Simulation summary

compound; space group; functional; remark; result; lab value
DyFeO3 orthoferrite; -; PBEsol; 4f moments left out; spin moment of Fe 3.43 μB; -
triclinic Fe2B2O5; P-1; vdW-DF2; -; spin moment of Fe 3.30 μB; -
L21 Fe2MnSi; -; r2SCAN; -; "spin moment of Fe 0.89 μB; spin moment of Mn 2.76 μB"; ordered moment 2.3 μB (L2_1 full Heusler, for Mn, neutron diffraction)
L12 Fe3Pt; -; rev-vdW-DF2; -; "spin moment of Fe 2.70 μB; spin moment of Pt 0.40 μB"; ordered moment 2.7 μB (for Fe), ordered moment 0.5 μB (ordered fcc, for Pt)
Fe7C3; Pnma; vdW-DF3-opt2; -; spin moment of Fe 1.80 μB; -
pyrite FeS2; -; revPBE; -; spin moment of Fe 0.00 μB; -
fct FePt; -; rVV10; -; "spin moment of Fe 2.93 μB; spin moment of Pt 0.40 μB"; ordered moment 2.8 μB (for Fe, by neutron diffraction, on a bulk sample)
tetragonal BaFeSi4O10; P4/ncc; r2SCANh; -; spin moment of Fe 3.46 μB; -
calcite-type FeCO3; -; r2SCAN; -; spin moment of Fe 3.43 μB; ordered moment 5 μB (calcite type, for Fe, neutron diffraction)
C15 GdFe2; -; PBEsol; -; spin moment of Fe 1.74 μB; -
orthorhombic ErFeO3; Pnma; HSEsol; 4f moments left out; spin moment of Fe 3.94 μB; ordered moment 4.6 μB (orthorhombic perovskite, for Fe, neutron diffraction)
tetragonal FeTe; -; rVV10; -; spin moment of Fe 2.28 μB; ordered moment 2 μB (for Fe)
triphylite (LiFePO4); -; vdW-DF2; -; spin moment of Fe 3.31 μB; ordered moment 3.8 μB (olivine, for Fe, neutron diffraction)
CuAl2-type FeGe2; -; HSEsol; -; spin moment of Fe 2.53 μB; ordered moment 1 μB (for Fe, 4.2 K, approximate)
cubic FeCr2O4; Fd-3m; revPBE; -; "spin moment of Fe 3.15 μB; spin moment of Cr 2.43 μB"; -
bcc Fe; Im-3m; r2SCAN0; -; spin moment of Fe 3.17 μB; ordered moment 2.18 μB (for Fe, net of 3d and 4s parts, neutron diffraction)
L12 FePd3; -; RPBE; -; "spin moment of Fe 3.41 μB; spin moment of Pd 0.35 μB"; ordered moment 3.1 μB (ordered, for Fe), ordered moment 0.42 μB (Cu3Au type, for Pd, atomically ordered, neutron diffraction)
Ba2BiFeS5; Pnma; r2SCANh; -; spin moment of Fe 3.62 μB; ordered moment 3.78 μB (orthorhombic Pnma, for Fe, neutron powder diffraction)
monoclinic FeTe2O5Br; P21/c; HSE06+D3; D3 may have made this false; spin moment of Fe 3.96 μB; ordered moment 4.02 μB (single crystal, for Fe, amplitude of incommensurate modulated moment, combined 1.8 K and 5 K data, neutron diffraction)
rhombohedral LuFe2O4; R-3m; r2SCANh; -; spin moment of Fe 3.65 μB; -
TmFeO3; Pnma; HSEsol; 4f moments left out; spin moment of Fe 3.94 μB; -
γ′-Fe4N; Pm-3m; HSEsol; -; spin moment of Fe 3.21 μB; ordered moment 2 μB (perovskite type, for Fe, Fe(f) site)
filled skutterudite CaFe4Sb12; -; revTPSS; -; spin moment of Fe 0.59 μB; -
orthorhombic La4FeSb2Se10; Pbcm; r2SCAN0; -; spin moment of Fe 3.50 μB; -
monoclinic CaFeSi2O6; C2/c; HSE06+D3; -; spin moment of Fe 3.47 μB; -
daubréelite (FeCr2S4); -; revTPSS; -; "spin moment of Fe 3.01 μB; spin moment of Cr 2.56 μB"; ordered moment 3.69 μB (for Fe, 4 K, neutron powder diffraction), ordered moment 2.64 μB (for Cr, at 4 K, by neutron diffraction, on a powder)
gupeiite (Fe3Si); -; LDA; -; spin moment of Fe 2.32 μB; ordered moment 2.4 μB (for Fe)
orthorhombic BaFe2Se3; Pnma; vdW-DF-cx; -; spin moment of Fe 2.22 μB; ordered moment 2.8 μB (orthorhombic Pnma, powder, for Fe, neutron scattering)
θ-Fe4Al13; -; vdW-DF3-opt2; -; spin moment of Fe 0.00 μB; -
Fe2SiO4; Pnma; HSE06+D3; D3 may have made this false; spin moment of Fe 3.47 μB; ordered moment 4 μB (for Fe, 4.2 K, Fe II site)
hematite (Fe2O3); -; LAK; -; spin moment of Fe 3.83 μB; ordered moment 5 μB (α, corundum, for Fe, approximate, neutron diffraction)
Fe2(SeO3)3; P63/m; vdW-DF2; -; spin moment of Fe 3.64 μB; -